In the lab, In0.5Ga0.5N (alloy, wurtzite, P63mc) shows a band gap of 1.75 eV (film, 295 K, optical absorption). We ran GW (G0W0@PBEsol) on rhombohedral ordered In₀.₅Ga₀.₅N (#160) (-3.6% biaxial strain in the (0001) plane, other dimensions held) and found that its theoretical band gap is 0.9 eV.

We ran DFT-PBEsol on monoclinic Y₂Hf₂O₇ (#12) and found that its volume is 16 Å³/atom.